First-principles data

## HfTa$_{2}$C$_{3}$ (I4/mmm, tetragonal)
r²SCAN results
remark: doubtful: it includes the strain energy of another functional's geometry
formation energy from the elements: -0.88 eV/atom

## Sr$_{2}$MnO$_{3}$Cl (P4/nmm, tetragonal), FM spin arrangement
rSCAN results
remark: doubtful: it includes the strain energy of another functional's geometry
formation energy from the elements: -2.77 eV/atom

## MnCoNi$_{6}$ (P4/mmm, tetragonal)
PBE results
formation energy from the elements: -0.05 eV/atom

## LaYNb$_{2}$O$_{8}$ (C2, monoclinic)
MS2 results
remark: doubtful: it includes the strain energy of another functional's geometry
formation energy from the elements: -3.22 eV/atom

## W$_{2}$SSe$_{3}$ (P$\bar{3}$m1, trigonal), ordered, space group P$\bar{3}$m1, 5% unlike pairs
PET-OMat-S (machine-learned potential) results
remark: doubtful: it includes the strain energy of another functional's geometry
formation energy from the elements: -0.60 eV/atom

## B2 GaRu
PBEsol results
formation energy from the elements: -0.32 eV/atom
experiment: formation enthalpy -70.8 kJ/mol (powder, high-temperature direct synthesis calorimetry)

## Hf3S4Se2 (P-3m1)
optB88-vdW results
remark: doubtful: it includes the strain energy of another functional's geometry
formation energy from the elements: -1.73 eV/atom

## BaSnO$_{2}$F$_{2}$ (R3m, rhombohedral)
SevenNet-0 (machine-learned potential) results
formation energy from the elements: -2.37 eV/atom

## Hg$_{2}$Zn$_{4}$Se$_{5}$Te (P3m1, trigonal)
r²SCAN results
formation energy from the elements: -0.56 eV/atom

## BaAgV$_{2}$F$_{11}$ (I4/m, tetragonal)
PBE+U results
formation energy from the elements: -2.93 eV/atom

## KLaSn2O6 (P4/mmm)
SevenNet-l3i5 (machine-learned potential) results
formation energy from the elements: -2.12 eV/atom

## WMo$_{3}$Te$_{8}$ (Pmm2, orthorhombic)
PET-OMat-S (machine-learned potential) results
remark: doubtful: it includes the strain energy of another functional's geometry
formation energy from the elements: -0.22 eV/atom

## Ba$_{3}$Zr$_{2}$Te$_{7}$ (I4/mmm, tetragonal)
r²SCAN+D3(BJ)-ATM results
formation energy from the elements: -1.47 eV/atom

## SnSrTi$_{2}$O$_{6}$ (P4mm, tetragonal)
MACE-MPA-0 (machine-learned potential) results
remark: doubtful: it relaxed to a cell whose proportions differ from the given one's by over 8%
formation energy from the elements: -2.85 eV/atom

## Hg$_{3}$Sb$_{2}$ (Pn$\bar{3}$m, cubic)
LDA results
formation energy from the elements: 0.23 eV/atom

## InGaTe$_{2}$ (P3m1, trigonal)
PET-OMAD-S+D3(BJ) (machine-learned potential) results
formation energy from the elements: -0.22 eV/atom

## SnSi3Ge4 (P3m1)
LDA results
remark: doubtful: it includes the strain energy of another functional's geometry
formation energy from the elements: 0.08 eV/atom

## Pb2SeTe (R-3m)
LDA results
formation energy from the elements: -0.44 eV/atom

## Zn$_{3}$In$_{2}$S$_{6}$ (P3m1, trigonal)
PBEsol+D4 results
formation energy from the elements: -0.73 eV/atom

## AgCuPdSn (Pm)
r²SCAN results
formation energy from the elements: -0.14 eV/atom

## CsLaSi$_{4}$ (Pmmm, orthorhombic)
PET-OMat-S (machine-learned potential) results
formation energy from the elements: -0.23 eV/atom

## Nb$_{2}$S$_{3}$Se (P3m1, trigonal)
LDA results
remark: doubtful: it includes the strain energy of another functional's geometry
formation energy from the elements: -1.15 eV/atom

## ZrNbH4 (R-3m)
PET-OMat-S (machine-learned potential) results
formation energy from the elements: -0.41 eV/atom

## HfSiC$_{2}$ (P3m1, trigonal)
RPBE results
formation energy from the elements: -0.10 eV/atom

## ReTi$_{2}$WS$_{8}$ (P$\bar{6}$m2)
PBE+rVV10L results
remark: doubtful: it includes the strain energy of another functional's geometry
formation energy from the elements: -0.91 eV/atom

## MgZn$_{2}$O$_{3}$ (C222, orthorhombic)
PBE results
formation energy from the elements: -1.84 eV/atom

## TiPtAl$_{2}$ (Pmn2$_{1}$, orthorhombic)
PET-OMat-S (machine-learned potential) results
formation energy from the elements: -0.71 eV/atom

## InCrBr$_{3}$ (P2$_{1}$/c, monoclinic)
PBEsol results
formation energy from the elements: -0.71 eV/atom

## Ge$_{3}$S$_{5}$Se (P3m1, trigonal)
PET-OMat-S+D3(BJ) (machine-learned potential) results
formation energy from the elements: -0.32 eV/atom

## Mn$_{2}$NH (R$\bar{3}$m, rhombohedral)
r²SCAN results
remark: doubtful
formation energy from the elements: -0.21 eV/atom

## CoPtNi$_{2}$Si$_{4}$ (Pm, monoclinic)
LDA results
formation energy from the elements: -0.66 eV/atom

## Sr$_{2}$HfTiO$_{6}$ (Amm2, orthorhombic)
PW91 results
remark: doubtful: it includes the strain energy of another functional's geometry
formation energy from the elements: -3.25 eV/atom